First-principles data

According to DFT (LDA), cubic Rb2LiInF6 (Fm-3m) (remark: without LO-TO splitting) has a highest-frequency Γ mode without LO–TO splitting of 515 cm^-1.
According to DFT-PBEsol, Ta2RuN (P-6m2) (remark: without LO-TO splitting) has a highest-frequency Γ mode without LO–TO splitting of 539 cm^-1.
According to PET-OMAD-S (machine-learned potential), monoclinic In2BiSbSe4 (P2/m) (+1.6% biaxial strain in the (001) plane) (remark: without LO-TO splitting) has a highest-frequency Γ mode without LO–TO splitting of 147 cm^-1.
Experimentally, unstrained BaTiO3 (R3m) has a highest zone-centre phonon of 522 cm⁻¹ (single crystal, Raman scattering). According to DFT-PBEsol, rhombohedral barium titanate (R3m) (+0.75% uniaxial strain along [11-20]) (remark: without LO-TO splitting) has a highest-frequency Γ mode without LO–TO splitting of 518 cm^-1.
According to MEAM (force field), cubic Laves phase TiCo2 (+3.6% shear strain between [001] and [110]) (remark: without LO-TO splitting) has a highest-frequency Γ mode without LO–TO splitting of 397 cm^-1.
At the DFT-r2SCAN level, tetragonal LiHg2GaTe4 (I-42m) (remark: without LO-TO splitting) shows a highest-frequency Γ mode without LO–TO splitting of 300 cm^-1.
According to DFT-PBEsol, cubic ZrV4W (F-43m) (at 3 GPa) (remark: without LO-TO splitting) has a highest-frequency Γ mode without LO–TO splitting of 363 cm^-1.
At the DFT-PBEsol level, trigonal CaScCu2Pb2 (P-3m1) (remark: without LO-TO splitting) shows a highest-frequency Γ mode without LO–TO splitting of 215 cm^-1.
At the DFT-HSE06 level, rhombohedral VB3 (R-3m) (remark: without LO-TO splitting) shows a highest-frequency Γ mode without LO–TO splitting of 945 cm^-1.
At the MACE-MPA-0 (machine-learned potential) level, tetragonal HfAu3 (I4/mmm) (remark: without LO-TO splitting) shows a highest-frequency Γ mode without LO–TO splitting of 134 cm^-1.
According to DFT-r2SCAN, trigonal MgZn5S4Se2 (P3m1) (+2% biaxial strain in the (0001) plane, other dimensions held) (remark: without LO-TO splitting) has a highest-frequency Γ mode without LO–TO splitting of 376 cm^-1.
At the DFT-PBEsol level, orthorhombic Cu2SnTe3 (Imm2) (+1.6% biaxial strain in the (001) plane) (remark: without LO-TO splitting) shows a highest-frequency Γ mode without LO–TO splitting of 180 cm^-1.
When unstrained MgTe (phase not stated) is measured, the zone-centre TO phonon is 235 cm⁻¹ (300 K, Raman spectroscopy). According to DFT-PBEsol, zincblende magnesium telluride (+6.75% shear strain between [001] and [110]) (remark: without LO-TO splitting) has a highest-frequency Γ mode without LO–TO splitting of 239 cm^-1.
At the SevenNet-l3i5 (machine-learned potential) level, Lu2HfO5 (C2/c) (on the lattice of Lu2TiO5) (remark: without LO-TO splitting) shows a highest-frequency Γ mode without LO–TO splitting of 766 cm^-1.
According to DFT-HSE06, tetragonal Ga2MoWO8F2 (P-4m2) (remark: without LO-TO splitting) has a highest-frequency Γ mode without LO–TO splitting of 1050 cm^-1.
According to DFT-PBEsol, ZrIr5P (P4/mmm) (remark: without LO-TO splitting) has a highest-frequency Γ mode without LO–TO splitting of 351 cm^-1.